Q: What does PBEsol give for orthorhombic PtPd₇Co [Imm2, No. 44] ((110)-layered antiferromagnetic order)?
A: The volume is 14.2 A^3/atom.

Task: estimate the r²SCAN result for monoclinic In₃Au₄Sb [P2/c, No. 13].
Answer: volume 22.1 A^3/atom

Q: What does r²SCAN give for orthorhombic Nb₂TaN₃ [Immm, No. 71]?
A: The volume is 10.8 A^3/atom.

Q: What does r²SCAN give for tetragonal CdBaCs₂As₂ [P-4m2, No. 115]?
A: The volume is 38.3 A^3/atom.

Q: What does PBEsol give for cubic ordered CsTa₀.₇₅Nb₀.₂₅O₃ [Im-3m, No. 229]?
A: The volume is 13.7 A^3/atom.

Task: estimate the mBEEF result for tetragonal In₂PdMg₅ [I4/mmm, No. 139].
Answer: volume 20.0 A^3/atom

Task: estimate the PET-MAD-S 1.6 (machine-learned potential) result for PbSnSeTe [P4mm] (-3% uniaxial strain along [001]).
Answer: volume 30.8 A^3/atom

Task: estimate the r²SCAN result for monoclinic ordered Cu₂Zn₀.₅Cd₀.₅GeSSe₃ [Cm, No. 8] (at a pressure of 3 GPa).
Answer: volume 20.7 A^3/atom

Q: What does PBEsol give for L12 CuAu₃?
A: The volume is 15.7 A^3/atom.
Measurements on it find a volume of 17.07 Å³/atom (diffraction).

Task: estimate the PBE+U result for CoTi2VO6 [R3].
Answer: volume 10.8 A^3/atom

Q: What does PBEsol give for tetragonal Ni₃La₄O₈ [I4/mmm, No. 139] (at a pressure of 2 GPa)?
A: The volume is 13.0 A^3/atom.
Experiment gives Ni3La4O8 (I4/mmm) at ambient pressure a volume of 13.72 Å³/atom (diffraction).

Q: What does HSE06 give for hemusite (MoSnCu₆S₈) (at a pressure of 4 GPa)?
A: The volume is 18.9 A^3/atom.

Q: What does r²SCAN give for orthorhombic ordered LuSc₃Sb₀.₅As₃.₅ [Imm2, No. 44] (uniaxial strain ε = -2% along [010])?
A: The volume is 21.5 A^3/atom.

Task: estimate the LDA result for trigonal Bi₂GeN₂O₂ [P-3m1, No. 164].
Answer: volume 16.6 A^3/atom

Task: estimate the PET-OMAD-S (machine-learned potential) result for orthorhombic Si₅C [Fmmm, No. 69].
Answer: volume 17.8 A^3/atom

Q: What does HSE06+D3 give for monoclinic C₃H₉ClGe [P2₁/m, No. 11] (at a pressure of 4 GPa)?
A: The volume is 8.9 A^3/atom.